First-principles data

[r²SCAN] zinc-blende MgSe [F-43m], In substituting for Mg, 1 in 27 (remark: doubtful: the moment doesn't fit the electron count, so bands are partly filled on this k-mesh): calculated largest energy gap near the Fermi level = 2.513 eV, calculated E_gap (HOMO-LUMO) = 0.000 eV; vs experiment: undoped MgSe (zinc blende, F-43m): band gap 4.05 eV (300 K)
[WC] BAlN2 [P-4m2], Ge substituting for Al, under -1% of biaxial strain in the (001) plane (on the ordered crystal's own axes), 1 in 8: calculated largest energy gap near the Fermi level = 3.077 eV, calculated E_gap (HOMO-LUMO) = 0.000 eV
[PBE+D3(BJ)] InGa2Al3P6 [Pm, no. 6]: calculated largest energy gap near the Fermi level = 1.534 eV, calculated E_gap (HOMO-LUMO) = 1.534 eV
[GGA-PBEsol] Al3InN4 [P-43m], neutral N vacancy, 32-atom cell: calculated largest energy gap near the Fermi level = 2.683 eV, calculated E_gap (HOMO-LUMO) = 0.000 eV
[HSE06+D3(BJ)] thorium oxide [I4/mmm, no. 139], N dopant on an O site (NO), -2% biaxial strain in the (001) plane, 1/16 doping: calculated largest energy gap near the Fermi level = 4.654 eV, calculated E_gap (HOMO-LUMO) = 0.000 eV, net spin magnetic moment per cell = 1 Bohr magnetons, max. atomic spin moment ms = 0.659 Bohr magnetons; vs experiment: undoped ThO2 (fluorite (cubic), Fm-3m): band gap 5.4 eV (single crystal, spectroscopic ellipsometry)
[HSE06@PBE] CuAu-ordered GaAlAs2, neutral Al-on-Ga antisite defect (AlGa), calculated in a cell of 32 atoms: calculated largest energy gap near the Fermi level = 1.611 eV, calculated E_gap (HOMO-LUMO) = 1.611 eV
[GGA-PBEsol] CsCaBr3 [P63/mmc], neutral Br vacancy, 30-atom cell: calculated largest energy gap near the Fermi level = 3.388 eV, calculated E_gap (HOMO-LUMO) = 0.435 eV
[GGA-PBE] Mg3Zn3S5Se [P3m1], Hg substituting for Zn (site 3 of 3), 1 in 9: calculated largest energy gap near the Fermi level = 1.408 eV, calculated E_gap (HOMO-LUMO) = 1.408 eV
[GGA-PBEsol] zirconium oxide [Pca21, no. 29], Nb dopant on a Zr site (NbZr), 25% Nb doping: calculated largest energy gap near the Fermi level = 2.957 eV, calculated E_gap (HOMO-LUMO) = 0.000 eV; vs experiment: undoped ZrO2 (phase not stated): band gap 5.8 eV
[GGA-PBEsol] lanthanum yttrium oxide [R32, no. 155], Sr dopant on an Y site (SrY), substituted fraction x = 1/6 (remark: doubtful: the moment doesn't fit the electron count, so bands are partly filled on this k-mesh): calculated largest energy gap near the Fermi level = 3.867 eV, calculated E_gap (HOMO-LUMO) = 0.000 eV
[HSE06@PBE] Al2Ga4P3As3 [P1]: calculated largest energy gap near the Fermi level = 2.179 eV, calculated E_gap (HOMO-LUMO) = 2.179 eV
[B3LYP] rutile titania, neutral F interstitial defect (F_i), calculated in a cell of 24 atoms (remark: doubtful: a missing or small moment may come from starting with too little spin, or none): calculated largest energy gap near the Fermi level = 1.675 eV, calculated E_gap (HOMO-LUMO) = 0.000 eV, net spin magnetic moment per cell = 0.000 Bohr magnetons, max. atomic spin moment ms = 0.000 Bohr magnetons; vs experiment: undoped TiO2 (rutile, P42/mnm): band gap 3.0 eV
[LDA] BiSbSeTe2 [P1, no. 1]: calculated largest energy gap near the Fermi level = 0.210 eV, calculated E_gap (HOMO-LUMO) = 0.210 eV
[PBE+D3(BJ)] CuAu-ordered InAlAs2 [P-4m2, no. 115], neutral Li interstitial defect (Li_i), calculated in a cell of 32 atoms: calculated largest energy gap near the Fermi level = 0.498 eV, calculated E_gap (HOMO-LUMO) = 0.000 eV
[LDA] Cs2PbO3 [Cmcm, no. 63]: calculated largest energy gap near the Fermi level = 1.472 eV, calculated E_gap (HOMO-LUMO) = 1.472 eV
[revPBE] Hf3ZrO8 [P-4m2, no. 115], Ta dopant on a Zr site (TaZr), substituted fraction x = 1/4: calculated largest energy gap near the Fermi level = 3.871 eV, calculated E_gap (HOMO-LUMO) = 0.000 eV
[PBE0] RbLi2H3 [P-3m1], Mg substituting for Li, 12.5% Mg (remark: doubtful: the moment doesn't fit the electron count, so bands are partly filled on this k-mesh): calculated largest energy gap near the Fermi level = 3.302 eV, calculated E_gap (HOMO-LUMO) = 0.000 eV, net spin magnetic moment per cell = 0.750 Bohr magnetons, max. atomic spin moment ms = 0.042 Bohr magnetons
[rVV10] Li2TaNbO6 [R3, no. 146], neutral Nb vacancy defect (VNb), calculated in a cell of 40 atoms: calculated largest energy gap near the Fermi level = 2.145 eV, calculated E_gap (HOMO-LUMO) = 0.000 eV
[HSE06@PBE] alpha-quartz SiO2 [P3221], N substituting for O, 16.7% N: calculated largest energy gap near the Fermi level = 3.764 eV, calculated E_gap (HOMO-LUMO) = 2.516 eV, net spin magnetic moment per cell = 1 Bohr magnetons, max. atomic spin moment ms = 0.285 Bohr magnetons; vs experiment: undoped SiO2 (quartz, P3121): band gap 9.0 eV (approximate)
[GGA-PBE] Pb4S2SeTe [P2/m, no. 10], Na dopant on a Pb site (NaPb) (next to 3 S, 1 Se and 2 Te), substituted fraction x = 1/16: calculated largest energy gap near the Fermi level = 0.412 eV, calculated E_gap (HOMO-LUMO) = 0.000 eV
[HSE06] Al2TeSe, I substituting for Te in a sheet, 1 in 9: calculated largest energy gap near the Fermi level = 1.994 eV, calculated E_gap (HOMO-LUMO) = 0.111 eV, net spin magnetic moment per cell = 1 Bohr magnetons, max. atomic spin moment ms = 0.010 Bohr magnetons
[GGA-PBE] GeSb2Se2Te2, neutral Te vacancy (3-fold site) in a sheet, 28-atom cell: calculated largest energy gap near the Fermi level = 0.477 eV, calculated E_gap (HOMO-LUMO) = 0.477 eV
[GGA-PBEsol] Al2S3 [R-3c], neutral S vacancy, 40-atom cell: calculated largest energy gap near the Fermi level = 1.902 eV, calculated E_gap (HOMO-LUMO) = 1.902 eV; vs experiment: undoped Al2S3 (P61): band gap 4.1 eV
[PBE+D3(BJ)] In5Ga3Se5S3 [P1], neutral Ga vacancy (site 1 of 3), 32-atom cell (remark: doubtful: the moment doesn't fit the electron count, so bands are partly filled on this k-mesh): calculated largest energy gap near the Fermi level = 0.327 eV, calculated E_gap (HOMO-LUMO) = 0.000 eV
[PBEsol+U] tausonite (strontium titanium oxide), neutral O vacancy defect (VO), calculated in a cell of 40 atoms (remark: doubtful: the moment doesn't fit the electron count, so bands are partly filled on this k-mesh): calculated largest energy gap near the Fermi level = 1.553 eV, calculated E_gap (HOMO-LUMO) = 0.000 eV; vs experiment: undoped SrTiO3 (Pm-3m): band gap 3.2 eV (bulk)
[GGA-PBEsol] calcium sulphide [R-3m, no. 166], P dopant on a S site (PS), +1.2% biaxial strain in the (111) plane, 1/16 doping: calculated largest energy gap near the Fermi level = 1.656 eV, calculated E_gap (HOMO-LUMO) = 0.000 eV; vs experiment: undoped CaS (Fm-3m): band gap 4.43 eV (roughly, an indirect gap between Γ and X, at an unstated temperature)
[LDA] LaYAl2O6 [R32, no. 155], neutral La-on-Y antisite defect (LaY), calculated in a cell of 40 atoms: calculated largest energy gap near the Fermi level = 4.442 eV, calculated E_gap (HOMO-LUMO) = 4.442 eV
[GGA-PBEsol] K2Ag2SiGeO6 [C2, no. 5], Ni dopant on an Ag site (NiAg) (site 2 of 2), substituted fraction x = 1/6: calculated largest energy gap near the Fermi level = 0.379 eV, calculated E_gap (HOMO-LUMO) = 0.379 eV
[mBJ] Mg2TiSiO6 [R3, no. 146], neutral Ti vacancy defect (VTi), calculated in a cell of 40 atoms (remark: doubtful): calculated largest energy gap near the Fermi level = 1.925 eV
[PBE+D3(BJ)] Na4Cl3Br [Immm, no. 71], Se dopant on a Cl site (SeCl) (site 1 of 2), 16.7% Se doping, -0.75% biaxial strain in the (100) plane: calculated largest energy gap near the Fermi level = 3.231 eV, calculated E_gap (HOMO-LUMO) = 0.000 eV
[GGA-PBEsol] Si5C3Ge2 [C2, no. 5]: calculated largest energy gap near the Fermi level = 0.455 eV, calculated E_gap (HOMO-LUMO) = 0.455 eV
[GGA-PBEsol] Sc2InN3 [P-3m1, no. 164], neutral In vacancy defect (VIn), calculated in a cell of 48 atoms: calculated largest energy gap near the Fermi level = 0.920 eV, calculated E_gap (HOMO-LUMO) = 0.000 eV